Computed values

According to PBEsol, HgSiBi2 (P3m1) (at 6 GPa) has a V/N of 30.0 Å³/atom.
At the PBE+D3(BJ) level, Al2Se3 (P-3m1) (+1.6% uniaxial strain along [1-100]) shows a V/N of 21.5 Å³/atom. When unstrained Al2Se3 (Cc) is measured, the volume is 24.63 Å³/atom (diffraction).
According to MACE-MPA-0 (machine-learned potential), AuO2 (Fm-3m) has a V/N of 10.7 Å³/atom.
At the PBE+D3(BJ) level, InSb$_{3}$Se$_{3}$Te$_{3}$ (No. 160) shows a V/N of 28.4 Å³/atom.
At the SevenNet-0 (machine-learned potential) level, Be$_{3}$ZnO$_{4}$ (No. 38) shows a V/N of 8.6 Å³/atom.
According to PBEsol, Cd$_{3}$Bi$_{2}$ (No. 224) has a V/N of 32.7 Å³/atom.
According to PBE, WIrO$_{6}$ (No. 123) (+1% biaxial strain in the (100) plane) has a V/N of 13.8 Å³/atom.
According to PBEsol, ordered Sn$_{0.25}$Ge$_{0.75}$Se (No. 8) has a V/N of 22.8 Å³/atom.
At the CHGNet 0.3.0 (machine-learned potential) level, BaZnF4 (Cmc21) shows a V/N of 15.8 Å³/atom. Measurements on BaZnF4 (Cmc21) find a volume of 14.72 Å³/atom (113 K, diffraction).
According to PBE, HfMoCN (No. 160) has a V/N of 11.2 Å³/atom.
According to PBEsol, Sr3Ti2SnO9 (P4/mmm) (-1.6% uniaxial strain along [001]) has a V/N of 12.3 Å³/atom.
According to r2SCAN, indium nitride (No. 216) has a V/N of 15.7 Å³/atom. Experimentally, InN (P63mc) has a volume of 15.39 Å³/atom (diffraction).
According to PBE, NiRhCo$_{2}$ (No. 166) has a V/N of 12.0 Å³/atom.
According to LDA, GeGa2S4 (I-4m2) has a V/N of 17.8 Å³/atom.
At the PBEsol+D3(BJ) level, ordered Mg$_{0.5}$Zn$_{0.5}$O (No. 160) shows a V/N of 11.6 Å³/atom.
According to PBEsol, CuAu-ordered Ga$_{0.5}$Al$_{0.5}$N has a V/N of 10.9 Å³/atom.